Computed values

crystal	space group	system	theory	formation energy from the elements [eV atom⁻¹]	measured
half-Heusler CoSbZr	#216	-	DFT (PBEsol)	-0.82	-
Ge2Hf3	#127	structure relaxed at the r²SCAN level	RPA	-0.70	-
F6Li2Zr	#162	-	r2SCAN meta-GGA	-3.69	-
BiO12P3Pb3	#9	-	r2SCAN+rVV10, corrected for spin-orbit coupling	-2.03	-
8H hexagonal perovskite Ba4LiO12Ta3	-	-	r2SCAN meta-GGA	-3.25	-
InKSe2	#15	-	SCAN	-1.07	-
chalcopyrite P2SiZn	-	-	LAK	-0.44	formation enthalpy -123.9 kJ/mol
beryllonite (NaBePO4)	P21/c	-	revPBE	-2.32	-
monoclinic GaTe	-	-	DFT (PBEsol)	-0.31	formation enthalpy -78.8 kJ/mol (298 K, calorimetry)
D022 Al3Nb	-	-	revPBE+D3	-0.44	-
cubic BH4Rb	#216	-	DFT (PBEsol)	-0.40	BH4Rb (Fm-3m): formation enthalpy -56.6 kcal/mol, or -0.409 eV/atom (298 K)
InPd2Ti	#225	-	BLYP	-0.50	-
CsCl-type CoZr	-	-	r2SCAN+D4	-0.31	formation enthalpy -71.6 kJ/mol (298 K, direct synthesis calorimetry)
Li2BeF4	R-3	-	HSE06 hybrid DFT	-3.25	formation enthalpy -544.25 kcal/mol (298 K)
MoSi2-type Al2Os	-	-	rev-vdW-DF2	-0.54	-
Cr3C2	Pnma	-	r2SCAN0	0.33	formation enthalpy -87.8 kJ/mol (orthorhombic, 298 K)